Calculated properties

Measurements on In4Te3 (Pnnm) find a = 12.749 Å (single crystal, single-crystal X-ray diffraction, on the paper's own axes). B3LYP gives In4Te3 (tetraindium tritelluride) (Pnnm, orthorhombic) (remark: it relaxed far from the starting structure) a lattice constant a of 13.389 Å, a lattice constant b of 17.484 Å and a lattice constant c of 4.503 Å.
In experiments on ErPt2 (Fd-3m), a = 7.575 Å (diffraction). OFR2 gives C15 ErPt2 a lattice constant a of 7.561 Å.
Experiment gives LuPd3 (Pm-3m) a = 4.036 Å (diffraction). PBE0 predicts that AuCu3-type LuPd3 has a lattice constant a of 4.065 Å.
As measured, Ta2NiS5 (Cmcm) has a = 3.415, b = 12.146, c = 15.097 Å (orthorhombic, earlier experimental structure determination, on the paper's own axes). r²SCAN0 predicts that Ta2NiS5 (tantalum nickel sulfide) (Cmcm, orthorhombic) has a lattice constant a of 3.424 Å, a lattice constant b of 12.822 Å and a lattice constant c of 15.098 Å.
As measured, ZrN (Fm-3m) has a = 4.577 Å (fcc). HSE06 gives rock-salt zirconium mononitride (Fm-3m, cubic) a lattice constant a of 4.561 Å.
In experiments on Cs2W3O9(TeO3) (P63), a = 7.328, c = 12.408 Å (296 K, diffraction). PBEsol predicts that Cs2W3O9(TeO3) (P63) has a lattice constant a of 7.338 Å and a lattice constant c of 12.352 Å.
Experiment gives LaSb (Fm-3m) a = 6.48 Å (NaCl type (B1)). vdW-DF-cx gives B1 lanthanum monoantimonide a lattice constant a of 6.466 Å.
In experiments on Ta5Si3 (I4/mcm), a = 6.517, c = 11.873 Å (diffraction). r²SCANh predicts that α-pentatantalum trisilicide has a lattice constant a of 6.510 Å and a lattice constant c of 11.868 Å.
PBEsol gives SrMgF4 (strontium magnesium tetrafluoride) (P21, monoclinic) a lattice constant a of 7.505 Å, a lattice constant b of 16.852 Å, a lattice constant c of 7.774 Å and a cell angle β of 104.90 degrees.
In the lab, TbMnO3 (Pnma) shows a = 5.302, b = 5.856, c = 7.401 Å (orthorhombic distorted perovskite, single crystal, 300 K, Pbnm setting, diffraction, on the paper's own axes). SCAN predicts that o-terbium manganite has a lattice constant a of 5.819 Å, a lattice constant b of 7.368 Å and a lattice constant c of 5.249 Å.
Experiment gives ZrAl3 (I4/mmm) a = 4.01, c = 17.3 Å (D0_23). SCAN predicts that D023 zirconium trialuminide has a lattice constant a of 3.994 Å and a lattice constant c of 17.237 Å.
Experimentally, TmFeO3 (Pnma) has a = 5.576, b = 7.584, c = 5.251 Å (diffraction, on the paper's own axes). HSEsol gives orthoferrite TmFeO3 a lattice constant a of 5.505 Å, a lattice constant b of 7.488 Å and a lattice constant c of 5.158 Å.